PCl<sub>3</sub> (phosphorus(III) chloride) in P6<sub>3</sub>, hexagonal, at 1 GPa by HSE06+D3 (remark: without LO-TO splitting) → highest-frequency Γ mode without LO–TO splitting 517 cm-1
LaZnGa<sub>2</sub>Al<sub>4</sub> in P4/mmm, tetragonal by r2SCAN+SOC → N(E) within ~0.2 eV of E<sub>F</sub> 0.321 states/eV per atom
ZrPd3Au2 in Cmmm by DFT-r2SCAN → unit-cell edge length a 4.085 Å, lattice parameter b 12.38 Å, unit-cell edge length c 3.925 Å, density ρ 13.46 g/cm³, avg. NN distance r<sub>NN</sub> 2.821 Å, shortest Pd–neighbor distance in the first coordination shell 2.818 Å
Ni<sub>5</sub>AuSn<sub>6</sub> in R-3, rhombohedral, at 8 GPa by DFT-HSE06 → theoretical energy band gap 0.00 eV
gahnite (zinc aluminate), (110)-plane biaxial strain: -2% by DFT-PBEsol → wavenumber of the lowest-lying optical phonon at the Brillouin zone centre (negative if imaginary) 188.9 cm-1, average high-frequency dielectric constant 3.457, polarization-averaged long-wavelength refractive index 1.859 [lab value: unstrained ZnAl2O4 (Fd-3m): refractive index = 1.805 (at 589 nm)]
FrBiCl<sub>6</sub> in R-3, rhombohedral by SOGGA → enthalpy of formation -0.95 eV per atom
LiICl2 in R-3m by DFT-HSE06 → theoretical energy band gap 3.21 eV
NbCu in P4/mmm by DFT-PBEsol → atomic volume 14.4 Å^3/atom
Na<sub>2</sub>H<sub>2</sub>I<sub>3</sub>Br in Fmm2, orthorhombic by DFT-r2SCAN → density ρ 3.719 g/cm³, avg. NN distance r<sub>NN</sub> 2.214 Å, unit-cell edge length a 7.834 Å, lattice parameter b 10.90 Å, unit-cell edge length c 10.64 Å, average distance from the Na site to its 8 nearest neighbors 3.431 Å
La<sub>2</sub>Ag<sub>5</sub>PtAl<sub>4</sub> in Cmmm, orthorhombic by DFT-PBEsol → atomic volume 19.4 Å^3/atom
AgAlSe<sub>2</sub> (silver aluminium diselenide) in P3m1, trigonal, [1-100] axis strained by +1.5%, remaining dimensions unchanged by PBE0 → theoretical smallest direct gap 2.648 eV, E<sub>strained</sub> − E<sub>unstrained</sub> 1.496 meV atom⁻¹, uniaxial normal stress (compression negative) 1.452 GPa [lab value: unstrained AgAlSe2 (I-42d): band gap = 2.55 eV]
CdPb<sub>2</sub>HgSTe<sub>3</sub> in Pm, monoclinic by rSCAN → atomic volume 37.1 Å^3/atom
trigonal elemental selenium in P3<sub>1</sub>21, trigonal, (0001)-plane biaxial strain: +4.5% by HLE16 → theoretical smallest direct gap 1.707 eV [lab value: unstrained Se (P3221): smallest direct gap = 1.95 eV (at an unstated temperature)]
AgBS2 in C2/c, -2% biaxial strain in the (001) plane by ωB97X → theoretical energy band gap 7.28 eV
A15 V<sub>3</sub>Au by DFT-r2SCAN → bulk modulus K 209 GPa
Ta<sub>3</sub>W<sub>2</sub>Nb in P4/mmm, tetragonal by DFT-PBEsol → bulk modulus K 233 GPa